orthorhombic HgCr2O5 (Cmcm) by PBE+U → largest spin moment on one atom 2.070 μB
trigonal Cd2SeTe (P3m1), +0.8% biaxial strain in the (0001) plane by GGA-PBEsol → computed band gap 0.20 eV
monoclinic TaTe2 (C2/m), -1.5% biaxial strain in the (001) plane by r²SCAN+D3(BJ) → longest distance from Ta to its first shell of neighbours 2.910 Å, strain normal to the (001) plane 0.714 %
rhombohedral SnSi11 (R3), +3% biaxial strain in the (0001) plane by GFN1-xTB (tight binding) → volume 23.7 Å³/atom
rhombohedral Sn4Si (R-3m) by PET-OMat-S (machine-learned potential) → volume 33.2 Å³/atom
orthorhombic Ag3Cu3Bi2 (Pmm2), +3% biaxial strain in the (001) plane by GGA-PBEsol → density of states within about 0.2 eV of the Fermi level 0.388 states/eV per atom
tetragonal YScGaN3 (I4mm) by GGA-PBE → mean electron mass 0.17 m_e
Sb4SSe2Te3, two-dimensional structure by HSE06@PBE (remark: doubtful) → electron affinity 4.43 eV
wurtzite InAs (P63mc), -3% biaxial strain in the (0001) plane by PET-OMAD-S (machine-learned potential) (remark: without LO-TO splitting) → top optical phonon 222 cm-1; vs experiment: InAs (P63mc): highest zone-centre phonon = 217.2 cm⁻¹ (nanostructure, 78 K, Raman scattering)
rhombohedral Cr4S3Se3 (R3) by GGA-PBEsol → largest spin moment on one atom 2.587 μB
alpha-quartz SiO2 by PBE0 → computed band gap 8.41 eV; vs experiment: band gap = 9.0 eV (quartz, approximate)
orthorhombic Ba3HfTi2O9 (Amm2) by SCAN (remark: doubtful: it includes the strain energy of another functional's geometry) → energy of formation -3.59 eV/atom